DFT results

Formula & Symmetry & Method & Formation energy [eV per atom] & measured \\
\hline
Ce$_{2}$Pt$_{2}$In & P4/mbm & r²SCAN & -1.12 & - \\
Mn$_{2}$Co$_{2}$Zn & R$\bar{3}$m & r²SCAN & -0.05 & - \\
CsFeZnP$_{2}$ & P2$_{1}$/c & GGA-PBE & -0.38 & - \\
ordered Cs$_{0.4}$Li$_{0.6}$I & C2/m & r²SCAN & -1.55 & - \\
AuIn$_{2}$ & I4/mmm & r²SCAN & -0.18 & AuIn2 (Fm-3m): formation enthalpy = -18 kcal/mol (298.15 K) \\
Mn$_{2}$O$_{3}$ & C2/c & r2SCAN+rVV10 & -2.10 & Mn2O3 (phase not stated): formation enthalpy = -971 kJ/mol (298 K) \\
CsSrYBr$_{6}$ & Pc & r2SCAN+rVV10 & -2.18 & - \\
CoFe$_{2}$Se$_{4}$ & Pban & r²SCAN & -0.36 & - \\
BaAgPb & P-6m2 & r²SCAN & -0.51 & - \\
AuZn & P6$_{3}$/mmc & GGA-PBE & -0.08 & AuZn (Pm-3m): formation enthalpy = -46.1 kJ/mol (298 K) \\
CaFeMo$_{2}$O$_{8}$ & P2 & r2SCAN+U & -2.20 & - \\
TiGa & Cmcm & GGA-PBEsol & -0.48 & - \\
Zr$_{3}$N$_{4}$ & I$\bar{4}$3d & GGA-PBE & -1.35 & - \\
As$_{2}$O$_{3}$ & P4$_{1}$22 & r2SCAN+D4 & -1.12 & As2O3 (phase not stated): formation enthalpy = -157 kcal/mol (298 K) \\
BP & I$\bar{4}$3d & HSE & -0.01 & BP (F-43m): formation enthalpy = -115.5 kJ/mol (298 K, fluorine combustion calorimetry) \\
Sr2ZnMoO6 & I4/m & r²SCAN & -2.59 & - \\
Na$_{3}$SbTe$_{3}$ & P31m & r2SCAN+rVV10 & -0.64 & - \\
Nb5Ni2Os11 & Cmmm & r²SCAN & -0.14 & - \\
Ba$_{2}$La$_{2}$Co$_{4}$O$_{11}$ & P4/mmm & r²SCAN & -2.29 & - \\
Cs$_{3}$KSiS$_{4}$ & R3m & GGA-PBE & -1.10 & - \\
VMo$_{2}$C$_{3}$ & P6$_{3}$/mmc & GGA-PBE & -0.22 & - \\
RbIr$_{4}$Sb$_{2}$ & Cmmm & r2SCAN+rVV10 & -0.16 & - \\
GdZnGa & P6$_{3}$/mmc & r²SCAN & -0.61 & - \\
LiMnH3 & Pm-3m & r²SCAN & -0.14 & - \\
Cs$_{2}$CrMoS$_{4}$ & C2 & r²SCAN & -1.08 & - \\
Mg$_{3}$O(CN$_{2}$)$_{2}$ & P$\bar{3}$m1 & r²SCAN & -1.17 & - \\
Co(OH)F & Pnma & r2SCAN+rVV10 & -1.54 & - \\
BeSb2 & I41/amd & r²SCAN & -0.01 & - \\
Li5Ti4F18 & R-3 & r²SCAN & -3.42 & - \\
ordered BaAs$_{0.5}$P$_{2.5}$ & P1 & r2SCAN+rVV10 & -0.80 & - \\
Tl$_{2}$PbCdSe$_{4}$ & P3m1 & r2SCAN+rVV10 & -0.43 & - \\
CuCo$_{4}$FeS$_{6}$ & C222 & r²SCAN & -0.51 & - \\